Computed values

At the EAM (force field) level, monoclinic Mo$_6$WTa (space group Pm) (+0.5% (001) biaxial strain) shows an average volume per atom of 16 A^3/atom.
According to GFN1-xTB (tight binding), trigonal PtS$_2$ (space group P-3m1) has an average volume per atom of 16 A^3/atom. In the lab, PtS2 (P-3m1) shows a volume of 18.26 Å³/atom (diffraction).
At the PBE+D3(BJ) level, InTe-II shows an average volume per atom of 30 A^3/atom. Experimentally, it has a volume of 29.22 Å³/atom (diffraction).
At the LAK level, rhombohedral AgNO$_3$ (space group R3m) shows an average volume per atom of 12 A^3/atom. In the lab, AgNO3 (Pbca) shows a volume of 12.97 Å³/atom (diffraction).
According to GGA-PBEsol, orthorhombic ordered PtGe$_{0.5}$Si$_{0.5}$ (space group Pmma) (-2% (001) biaxial strain) has an average volume per atom of 15 A^3/atom.
At the GGA-PBEsol level, CeIr5 (space group P6/mmm) (at 10 GPa) shows an average volume per atom of 16 A^3/atom. In experiments on CeIr5 (P6/mmm) at ambient pressure, the volume is 17.43 Å³/atom (diffraction).
According to PET-OMat-S (machine-learned potential), orthorhombic Al$_2$Ti (space group Cmmm) has an average volume per atom of 16 A^3/atom. Measurements on it find a volume of 16.09 Å³/atom (diffraction).
At the GGA-PBEsol level, HfTa4C2N3 (space group R3m) (at 8 GPa) shows an average volume per atom of 11 A^3/atom.
At the PET-OMat-S (machine-learned potential) level, tetragonal CoCs$_2$O$_2$ (space group I4/mmm) shows an average volume per atom of 28 A^3/atom.
According to GGA-PBEsol, monoclinic NbAsP (space group Cm) (-2.25% strain applied along the [010] axis) has an average volume per atom of 16 A^3/atom.
At the r²SCAN level, monoclinic Ge$_2$SiC (space group Cm) (+4.5% strain applied along the [001] axis) shows an average volume per atom of 16 A^3/atom.
According to DFT-LDA, trigonal Ge$_2$InGaTe$_5$ (space group P3m1) has an average volume per atom of 27 A^3/atom.